Crystal & Space group & System & Theory & Remark & Result & experiment \\
\hline
Nb2P5 & Pnma & +1% biaxial strain in the (001) plane, other dimensions held & PBE & - & computed band gap 0.0 eV & unstrained Nb2P5 (Pnma): band gap = 0 eV (a metal, no gap) \\
Cs2Se & P63/mmc & - & GW (G0W0 from PBEsol) & - & computed smallest direct gap 3.152 eV & - \\
gamma-tungstia & - & - & PBE & - & computed smallest direct gap 1.213 eV & smallest direct gap = 3.5 eV (direct optical gap, photoelectrochemical) \\
cubic perovskite NaMoO$_3$ & - & - & PBE & doubtful & density of states within about 0.2 eV of the Fermi level 0.219 states/eV per atom & - \\
nickel cobalt silicide NiCo$_3$Si$_8$ & No. 65 & - & PBE & - & volume 13 Å³ per atom & - \\
lanthanum lutetium oxide (LaLuO$_3$) & No. 167 & - & HSE06@PBE & - & computed band gap 6.3 eV & LaLuO3 (Pnma): optical gap = 5.6 eV (at an unstated temperature, on a single crystal) \\
lutetium lead sulfide Lu$_3$PbS$_4$ & No. 221 & - & PBE & - & computed band gap 0.0 eV & - \\
chalcopyrite AISe & No. 122 & external pressure of 1.5 GPa & PBEsol & - & volume 27 Å³ per atom & AgInSe2 (I-42d) at ambient pressure: volume = 27.27 Å³/atom (diffraction) \\
Y2Sc4AlN7 & Imm2 & +2% uniaxial strain along [100] & PBE & - & computed band gap 0.2 eV & - \\
InScO3 & R3c & at 5 GPa & PBEsol & - & lattice constant a 5.373 Å; lattice constant c 14.24 Å; density 5.814 g/cm³; mean distance to the nearest neighbour 2.056 Å; shortest distance from Sc to its first shell of neighbours 2.043 Å; longest distance from Sc to its first shell of neighbours 2.173 Å & - \\
cadmium monosulfide (CdS) & No. 186 & - & LDA & - & volume 24 Å³ per atom & CdS (F-43m): volume = 24.81 Å³/atom (diffraction) \\
CaF2-type nickel disilicide & - & -1% biaxial strain parallel to (001) & PBE & - & density of states within about 0.2 eV of the Fermi level 0.290 states/eV per atom; mean Fermi velocity 6.640 10⁵ m/s & - \\